Simulation summary

ThSi2-type YSi2 (I41/amd), +3% biaxial strain in the (110) plane, other dimensions held by r²SCAN -> average DOS within approximately ±0.2 eV of the Fermi level 0.401 states/eV per atom, ΔE vs. the undeformed cell 21.01 meV/atom, half-trace of the in-plane stress tensor (compression negative) 5.450 GPa
ordered Hf0.75Ti0.25N (P4/mmm, no. 123) by r²SCAN -> cell volume per atom 11.2 Å³ per atom
In4NAs2Bi (I-4, no. 82) by r²SCAN+SOC -> enthalpy of formation -0.09 eV/atom
KHCl2 (I4/mcm, no. 140), on the lattice of KHBr2 by r²SCAN+D3(BJ) -> static k value 15.6
InSbS3 (Pmn2_1, no. 31) by r²SCAN+D3(BJ) (remark: doubtful) -> directionally averaged hole effective mass (harmonic mean) 1.479 m_e
Li2LaGaO4 (I-42m, no. 121), on the lattice of Li2LaAlO4 by HSEsol (remark: without LO-TO splitting) -> top zone-centre optical mode 661 cm⁻¹
In2Ga2AlAs3P2 (Cm, no. 8) by LMBJ -> calculated band gap 1.52 eV
NaLiBe2P2 (P-3m1, no. 164) by PET-OMat-S (machine-learned potential) -> cell volume per atom 15.5 Å³ per atom
HfV3Al2C2 (P3m1, no. 156) by vdW-DF-cx -> average DOS within approximately ±0.2 eV of the Fermi level 0.510 states/eV per atom
AuB (P-3m1) by HSE -> average DOS within approximately ±0.2 eV of the Fermi level 0.252 states/eV per atom, ⟨vF⟩ 10.71 10⁵ m/s
ZnGeAs2 (I-42d), on the lattice of ZnGeP2 by PBE0 -> calculated lowest direct band-gap energy E_dir 2.180 eV; vs measured: unstrained ZnGeAs2 (I-42d): band gap = 1.15 eV
BaPtZn (P63/mmc), -1% uniaxial strain along [11-20] by HSE -> lowest ω_opt(Γ) (< 0 if imaginary) 48.06 cm⁻¹
MgZnInSn (P3m1, no. 156) by HSE -> average DOS within approximately ±0.2 eV of the Fermi level 0.359 states/eV per atom, ⟨vF⟩ 8.997 10⁵ m/s
InGa3AlAs5 (R3m, no. 160) by PET-OMAD-S (machine-learned potential) -> enthalpy of formation -0.29 eV/atom
Mg2SnSiAs4 (I-4, no. 82) by BEEF-vdW -> cell volume per atom 26.6 Å³ per atom
HfSn2O6 (R-3, no. 148), at 2 GPa by rVV10 -> cell volume per atom 13.3 Å³ per atom
mazorite (Ba3P2O8) by r²SCAN+D3(BJ)-ATM (remark: without LO-TO splitting) -> top zone-centre optical mode 1049 cm⁻¹; vs measured: highest zone-centre phonon = 1043 cm⁻¹ (powder, Raman)
half-Heusler MnCoTe, -3% uniaxial strain along [111] by r²SCAN -> average DOS within approximately ±0.2 eV of the Fermi level 0.412 states/eV per atom, ⟨vF⟩ 4.784 10⁵ m/s, spin polarization near EF 96.83 %, largest atomic spin magnetic moment 3.809 Bohr magnetons, ΔE vs. the undeformed cell 6.944 meV/atom, uniaxial stress σ (positive in tension) -4.572 GPa
CsLi2VO4 (I-42m, no. 121) by BLYP -> calculated band gap 3.22 eV
ErInCu4 (F-43m, no. 216) by mBEEF -> average DOS within approximately ±0.2 eV of the Fermi level 1.055 states/eV per atom, spin polarization near EF -86.39 %, largest atomic spin magnetic moment 2.620 Bohr magnetons
wurtzite boron monophosphide by HSE -> calculated band gap 1.79 eV; vs measured: BP (adamantine, F-43m): band gap = 2.0 eV (300 K)
MgScZr2N (P4/mmm) by r²SCAN -> average DOS within approximately ±0.2 eV of the Fermi level 0.444 states/eV per atom, intraband plasma frequency ωp (isotropic average) 3.765 eV, in-plane Drude plasma frequency 3.718 eV, intraband plasma frequency ωp (E ∥ c) 3.857 eV, direction-averaged resistivity scaling figure of merit (ρ0λ) 16.72 10⁻¹⁶ Ω m², in-plane ρλ product 17.20 10⁻¹⁶ Ω m²
Zn3Al (Pm-3m, no. 221) by r²SCAN -> cell length a 3.904 Å, mass density 6.229 g cm⁻³, mean NN distance 2.760 Å
ordered In0.2Ga0.8Sb (I-4, no. 82) by GGA-PBEsol -> compression modulus 49 GPa
Mg3Pt2Au (P4/mmm, no. 123) by PET-OMat-S (machine-learned potential) -> lowest ω_opt(Γ) (< 0 if imaginary) 57.72 cm⁻¹
Cd7S2Te5 (R3m, no. 160) by r²SCAN -> directionally averaged hole effective mass (harmonic mean) 0.254 m_e
LaAu2ZnSi2 (P-3m1) by HSE -> average DOS within approximately ±0.2 eV of the Fermi level 0.361 states/eV per atom
Rb2HgZnF6 (Fm-3m, no. 225) by vdW-DF-cx (remark: doubtful: it includes the strain energy of another functional's geometry) -> enthalpy of formation -2.45 eV/atom
Y2ZnAl (Fm-3m, no. 225) by vdW-DF-cx -> average DOS within approximately ±0.2 eV of the Fermi level 0.625 states/eV per atom, ⟨vF⟩ 3.572 10⁵ m/s
MgZn6In (P-6m2, no. 187) by r²SCAN -> mass density 6.677 g cm⁻³, mean NN distance 2.729 Å, cell length a 5.911 Å, length of lattice vector c 4.368 Å, ⟨dNN⟩ (Zn site, 12-fold coordination) 2.854 Å
TaW6 (R-3m, no. 166) by HSE -> lowest ω_opt(Γ) (< 0 if imaginary) 144.8 cm⁻¹
In4Al4SbAs7 (R3m, no. 160) by PET-MAD-S 1.6 (machine-learned potential) -> lowest ω_opt(Γ) (< 0 if imaginary) 25.68 cm⁻¹